Formula & Symmetry & Case & Method & Remark & Result & observed \\
\hline
ThSiS & I4/mmm & O substituting for S, 1 in 10 & DFT (PBEsol) & doubtful & density of states within about 0.4 eV of the Fermi level 0.221 states/eV per atom & - \\
rhombohedral Sb₂Te₃ (antimony telluride) & R-3m & 2D sheet, 2-layer stack & rSCAN & - & electron affinity 4.22 eV & - \\
GaSe & P63/mmc & (10-10) surface, 16.3 Å film & revPBE+D3(BJ) & - & work function 4.73 eV & GaSe (P-6m2): work function = 5.2 eV (ultraviolet photoemission in ultrahigh vacuum) \\
MnFe2 & Fmmm & (001) surface, 17.8 Å film & DFT (PBE) & doubtful: it includes the strain energy of another functional's geometry & surface energy 2.83 J/m² & - \\
tetragonal ScNi₂Si₂ & I4/mmm & - & r2SCAN meta-GGA & - & density of states within about 0.4 eV of the Fermi level 0.610 states/eV per atom & - \\
rhombohedral Hg₄ZnS₅ & R3m & - & MACE-MPA-0 (machine-learned potential) & without LO-TO splitting & highest zone-center phonon frequency 287 cm⁻¹ & - \\
ZnGa₂S₄ (zinc thiogallate) & - & In atom occupying a Zn lattice site (InZn) in a sheet, substitution level 1/4 & DFT-LDA & doubtful: it includes the strain energy of another functional's geometry & substitution energy 0.68 eV & - \\
monoclinic MoWS₄ & Cm & 2D sheet, 1L & HSE06@PBE & - & ionization potential 5.99 eV & - \\
rhombohedral TiNbC₂ & R-3m & (11-20) face, film 7.7 angstroms in thickness & rSCAN & - & density of states within about 0.2 eV of the Fermi level 0.326 states/eV per atom & - \\
orthorhombic NiB (nickel monoboride) & Cmcm & (001) face, film 8.9 angstroms in thickness & DFT (PBE) & doubtful: it includes the strain energy of another functional's geometry & surface energy 2.50 J/m² & - \\
In4Te5S & Cm & neutral H interstitial, 30-atom cell, from the pure elements & r2SCAN+D4 & doubtful: it includes the strain energy of another functional's geometry & formation energy 0.50 eV & - \\
MgO (magnesium oxide) & - & neutral Mg vacancy (VMg), O-rich limit, 32-atom supercell & DFT-LDA & doubtful: it includes the strain energy of another functional's geometry & formation energy 2.96 eV & - \\
monoclinic Ni₃In₂Bi₂ & C2/m & (110) face, film 11.9 angstroms in thickness & MACE-MPA-0 (machine-learned potential) & - & surface energy 0.76 J/m² & - \\
wurtzite cadmium selenide & - & - & PET-MAD-S 1.6+D3(BJ) (machine-learned potential) & - & volume 28.4 Å³ per atom & volume = 28.05 Å³/atom (diffraction) \\
PbSnSeTe & R3m & (11-20) surface, 4.4 Å film & r2SCAN meta-GGA & doubtful: it includes the strain energy of another functional's geometry & surface energy 0.19 J/m² & - \\
SnSiO4 & Cmmm & (010) surface, 9.7 Å film & DFT (PBEsol) & - & surface energy 1.34 J/m² & - \\